formula	symmetry	system	observed	theory	result
Ni4Co2AuIn3 intermetallic	Pm, monoclinic	+0.75% biaxial strain in the (001) plane	-	DFT-PBEsol	electronic DOS in a window of about ±0.2 eV centered on the Fermi energy 1.087 states/eV per atom; degree of spin polarisation around EF -53.88 %; largest on-site spin moment 1.860 Bohr magnetons; E_strain 0.649 meV/atom; mean biaxial stress (tension positive) 0.892 GPa
As2O3	P-421c	-	As2O3 (phase not stated): band gap 4.0 eV (approximate value)	MS2	calculated E_gap 3.52 eV
AlInGa2PSb3	P1	-	-	DFT-r2SCAN	cell volume per atom 28.2 Å³/atom
yttrium nickel aluminum silicide (Y2Ni4AlSi3)	P-4m2, tetragonal	-	-	vdW-DF-cx	electronic DOS in a window of about ±0.2 eV centered on the Fermi energy 0.554 states/eV per atom
Al7AsSb6	I-4m2, tetragonal	-	-	PET-OMAD-S (machine-learned potential)	cell volume per atom 28.2 Å³/atom
zinc cadmium mercury selenide (Zn2CdHgSe4)	I-42m, tetragonal	-	-	HSEsol	calculated Eg (direct) 1.296 eV
W6Si3C2N	P2	+1% biaxial strain in the (001) plane, other dimensions held	-	DFT-r2SCAN	electronic DOS in a window of about ±0.4 eV centered on the Fermi energy 0.448 states/eV per atom
PbZrO3 (lead(II) zirconate)	Amm2, orthorhombic	-1.5% uniaxial strain along [001]	unstrained PbZrO3 (Amm2): volume 14.36 Å³/atom (diffraction)	DFT-PBEsol	cell volume per atom 14.4 Å³/atom
Y2Ni3RhB4C2	C222, orthorhombic	-	-	TM	electronic DOS in a window of about ±0.4 eV centered on the Fermi energy 0.300 states/eV per atom
Lu3HfN4	Cmmm	on the lattice of Y3HfN4	-	LAK	electronic DOS in a window of about ±0.2 eV centered on the Fermi energy 0.133 states/eV per atom
WMo10 intermetallic	C2/m, monoclinic	-	-	PET-OMat-S (machine-learned potential)	Voigt–Reuss–Hill shear modulus 114.0 GPa; VRH Young's modulus 297.0 GPa; ν_VRH 0.303; vL (polycrystal) 6.079 km s⁻¹; polycrystalline shear wave velocity 3.232 km s⁻¹; elastic-constant Debye temperature TD 428.3 K
Co4Ru5 intermetallic	I4/mmm, tetragonal	-1% uniaxial strain along [110]	-	DFT-r2SCAN	electronic DOS in a window of about ±0.2 eV centered on the Fermi energy 1.159 states/eV per atom; E_strain 1.356 meV/atom; uniaxial stress (tension positive) -3.488 GPa